Simulation summary

| compound | symmetry | system | method | remark | highest phonon wavenumber at q = 0 (without LO–TO splitting) [cm⁻¹] | measured |
|---|---|---|---|---|---|---|
| monoclinic Au3Cu4In2 | C2/m, no. 12 | - | DFT-r2SCAN | without LO-TO splitting | 177 | - |
| tetragonal YNbO4 | P-4m2, no. 115 | - | PET-OMat-S (machine-learned potential) | without LO-TO splitting | 627 | YNbO4 (M fergusonite (monoclinic), C2/c): highest zone-centre phonon 815 cm⁻¹ (powder, Raman-active modes only, Raman spectroscopy) |
| orthorhombic Fe6Pt5Ni | Immm, no. 71 | - | DFT-PBEsol | without LO-TO splitting | 259 | - |
| hexagonal FeNi7 | P-6m2, no. 187 | - | PET-OMat-S (machine-learned potential) | without LO-TO splitting | 290 | - |
| monoclinic C6H4BClF3PO2 | C2/c, no. 15 | - | SevenNet-0+D3(BJ) (machine-learned potential) | without LO-TO splitting | 3539 | - |
| monoclinic HfTi2PdNi3Sb4 | Pm, no. 6 | - | MACE-MPA-0 (machine-learned potential) | without LO-TO splitting | 234 | - |
| cinnabar-type HgSe | P3221, no. 154 | - | rev-vdW-DF2 | without LO-TO splitting | 204 | HgSe (F-43m): highest zone-centre phonon 132 cm⁻¹ (far-infrared reflectivity) |
| orthorhombic TiMo5NiPt | Pmm2, no. 25 | - | SevenNet-0 (machine-learned potential) | without LO-TO splitting | 301 | - |
| tetragonal MoPd7 | I4/mmm, no. 139 | - | DFT-PBEsol | without LO-TO splitting | 222 | - |
| tetragonal Zr2FeRh | P4/mmm, no. 123 | - | MACE-MPA-0 (machine-learned potential) | without LO-TO splitting | 217 | - |
| tetragonal YAg2Al2 | I4/mmm, no. 139 | - | DFT-HSE06 | without LO-TO splitting | 280 | - |
| orthorhombic Ni6Al5Sn | Cmmm, no. 65 | - | MACE-MPA-0 (machine-learned potential) | without LO-TO splitting | 330 | - |
| tetragonal MgBePb2P4 | I-4, no. 82 | - | DFT-PBEsol | without LO-TO splitting | 559 | - |
| potarite (PdHg) | P4/mmm | +4.5% shear strain between [100] and [001] | MACE-MPA-0 (machine-learned potential) | without LO-TO splitting | 149 | - |
| GdCuO2 | P63/mmc | - | SevenNet-l3i5 (machine-learned potential) | without LO-TO splitting | 717 | - |
| tetragonal Sr6AgIn | I4/mmm, no. 139 | - | MACE-MPA-0 (machine-learned potential) | without LO-TO splitting | 110 | - |